First-principles data

crystal & space group & system & functional & remark & result & experimental value \\
\hline
ZrRb$_{2}$ClI$_{3}$Br$_{2}$ & Cm & - & GGA-PBEsol & - & volume per atom 37.1 Å³/atom & - \\
3R-NbSe2 & R3m & - & GFN1-xTB (tight binding) & doubtful: it relaxed to a cell whose proportions differ from the given one's by over 8% & volume per atom 17.7 Å³/atom & volume = 21.62 Å³/atom (diffraction) \\
SnGe$_{2}$Br$_{6}$ & C2/m & - & r2SCAN+rVV10 & - & ΔE$_{f}$ -0.83 eV/atom & - \\
MnMo4 & R-3m & - & r²SCAN & not the ground state & frequency of the lowest Γ-point optical mode (negative values denote imaginary frequencies) 160.7 cm^-1 & - \\
TiNbCoSi2 & I-4m2 & at 2.5 GPa & r²SCAN & - & total magnetic moment per atom 0.48 μB per atom & - \\
Sc$_{2}$SeS & R$\bar{3}$m & - & DFT-LDA & without LO-TO splitting & ω$_{max}$(Γ) 369 cm^-1 & - \\
Ag$_{2}$BeGeTe$_{3}$Se & P1 & +3% (001) biaxial strain & DD-RSH-CAM & - & computed minimum direct band gap 1.355 eV & - \\
Cr$_{2}$V & I4/mmm & - & r²SCAN & without LO-TO splitting & ω$_{max}$(Γ) 367 cm^-1 & - \\
AuNiTi$_{2}$ & P4mm & - & HSE & without LO-TO splitting & ω$_{max}$(Γ) 314 cm^-1 & - \\
Cs2ZnF4 & I4/mmm & - & r²SCAN & - & frequency of the lowest Γ-point optical mode (negative values denote imaginary frequencies) 63.66 cm^-1; ⟨ε$_{∞}$⟩ 2.425; polarization-averaged long-wavelength refractive index 1.557; refractive index difference n$_{e}$ − n$_{o}$ -0.009 & - \\
Ag$_{2}$EuSi$_{2}$ & I4/mmm & - & PBEsol+U+SOC & - & density of states within about 0.2 eV of the Fermi energy 0.308 states/eV per atom; largest local spin magnetic moment μ$_{spin}$ 6.647 Bohr magnetons; largest absolute orbital contribution to an atom's magnetic moment 0.086 Bohr magnetons & - \\
In4NP3 & R3m & - & r2SCAN+D3(BJ)-ATM & - & volume per atom 22.9 Å³/atom & - \\